DFT results

| formula | symmetry | functional | volume [Å³/atom] | measured |
|---|---|---|---|---|
| titanium oxide (TiO) | P-62m | r²SCAN | 10.2 | TiO (Fm-3m): volume 9.11 Å³/atom (diffraction) |